formula, symmetry, system, functional, remark, result, measured
Ag₂Br₃Cl₃Na₄, "Amm2, no. 38", -, PET-OMat-S+D3(BJ) (machine-learned potential), -, volume 23.1 Å³ per atom, -
Nb4Co, I4/m, -, PBEsol, -, elastic constant C33 299.8 GPa; elastic constant C44 39.28 GPa; Poisson's ratio (Hill average) 0.380; longitudinal speed of sound in a polycrystal 5.457 km/s; transverse speed of sound in a polycrystal 2.404 km/s; elastic Debye temperature 320.0 K, -
Cu₂PdZn, "Fm3̄m, no. 225", -, rSCAN, doubtful: it includes the strain energy of another functional's geometry, energy of formation -0.18 eV per atom, -
Bi₂Ca₈N₂SeTe, "Amm2, no. 38", -, PBEsol, -, calculated smallest direct gap 1.001 eV, -
Cu₂S₃TeV, "Cm, no. 8", (001) in-plane biaxial strain of +1.5%, rVV10, -, "density of states within about 0.2 eV of the Fermi level 0.586 states/eV per atom; energy relative to the unstrained cell 2.391 meV/atom; mean in-plane stress, positive in tension 1.137 GPa", -
CsKO₆Ta₂, "Fm3̄m, no. 225", -, revTPSS, doubtful: it includes the strain energy of another functional's geometry, energy of mixing from KTaO3 and CsTaO3 in the Pm-3m structure 13.64 meV/atom, -
BaSrAuP, F-43m, -, HSE06, -, mean electron mass 0.16 electron masses, -
CdSc₂, "P6₃/mmc, no. 194", -, HSE12+SOC, -, density of states within about 0.2 eV of the Fermi level 0.169 states/eV per atom, -
D1a Ni₄W, -, -, HSE06, -, energy of formation 0.06 eV per atom, -
Cd₃Se₃TeZn, "Pm, no. 6", -, PBEsol, -, transverse speed of sound in a polycrystal 1.719 km/s; elastic Debye temperature 189.5 K, -
3C-CSi, -, sheared by +2.25% between the [110] and [001] axes, r2SCAN, -, mean distance to the nearest neighbour 1.873 Å; shortest distance from C to its first shell of neighbours 1.873 Å; longest distance from C to its first shell of neighbours 1.899 Å, -
MgSc₂Se, "R3̄m, no. 166", -, optB86b-vdW, -, density of states within about 0.2 eV of the Fermi level 0.761 states/eV per atom; mean Fermi velocity 2.865 10⁵ m/s, -
anatase HfO₂, -, uniaxial [001] strain of -2%, BEEF-vdW, -, volume 14.1 Å³ per atom, unstrained HfO2 (P21/c): volume = 11.53 Å³/atom (diffraction)
MgN₂Sn, "Cm, no. 8", lattice fixed to that of MgGeN₂, r2SCAN, -, static permittivity 8.6, -
AgCsF₆FrGa, "F4̄3m, no. 216", -, r2SCAN+D3(BJ)-ATM, -, highest zone-centre vibration of the computed cell 511.1 cm⁻¹; energy of mixing from Fr2AgGaF6 and Cs2AgGaF6 in the Fm-3m structure 0.658 meV/atom, -
GaHf₂N, "R3m, no. 160", -, optB88-vdW, -, volume 15.6 Å³ per atom, -
Ca2La2CuAgP4, Cm, -, WC, doubtful: it includes the strain energy of another functional's geometry, energy of formation -1.02 eV per atom, -
CdIrSr₂, "Cm, no. 8", -, MACE-MPA-0 (machine-learned potential), -, shear modulus (Hill average) 6.70 GPa; Young's modulus (Hill average) 18.11 GPa; Poisson's ratio (Hill average) 0.351; longitudinal speed of sound in a polycrystal 2.310 km/s; transverse speed of sound in a polycrystal 1.107 km/s; elastic Debye temperature 111.8 K, -
palmierite-type Ba₃O₈V₂, -, -, B1WC, -, calculated band gap 5.25 eV, "band gap = 3.8 eV (powder, diffuse reflectance)"
HgSiSr, "P6₃/mmc, no. 194", -, rev-vdW-DF2, -, volume 26.3 Å³ per atom, -
AlNaSe₂, "C2, no. 5", -, PBEsol, -, volume 36.7 Å³ per atom, AlNaSe2 (C2/c): volume = 24.88 Å³/atom (diffraction)
Bi₂La₂O₄SSe, "Pm, no. 6", -, HSE06, -, calculated band gap 3.27 eV, -
AgNbRu₃Ti, "Amm2, no. 38", -, r2SCAN, -, density of states within about 0.2 eV of the Fermi level 0.581 states/eV per atom, -
CsCl-type CoGa, -, (111) in-plane biaxial strain of +2%, LDA, -, lowest optical phonon at the zone centre (negative if imaginary) 221.3 cm⁻¹, -